DFT (PBE) run on K2PtC2 (P-3m1), +1% uniaxial strain along [11-20] (remark: without LO-TO splitting) finished: highest-frequency Γ mode without LO–TO splitting = 1781 cm-1; vs observed: unstrained K2PtC2 (P-3m1): highest zone-centre phonon = 1840 cm⁻¹ (powder, Raman)
PET-OMat-S (machine-learned potential) run on Cr3MnGaSn (P4mm) finished: average volume per atom = 13.3 A^3/atom
DFT (PBE) run on BiAsSe2Te, 2D slab finished: IP = 5.62 eV
r2SCAN meta-GGA run on Y3NiAlS7 (P63), spins ferromagnetic finished: largest local magnetic moment (spin contribution) = 1.350 Bohr magnetons
HSE06@PBE run on AlBNP (P3m1) finished: theoretical band gap Eg = 2.13 eV
PET-OMAD-S (machine-learned potential) run on PbSi5Ge5C (Cm) finished: average volume per atom = 20.5 A^3/atom
HSE06 hybrid DFT run on ScSbSeTe2, 2D slab (remark: doubtful) finished: electron affinity (EA) = 4.09 eV
DFT (PBEsol) run on Cd2Zn3S3Se2 (R3m), -3% uniaxial strain along [0001] finished: total energy per atom referenced to zero strain = 5.969 meV per atom, stress along the uniaxial loading direction (positive for tension) = -2.671 GPa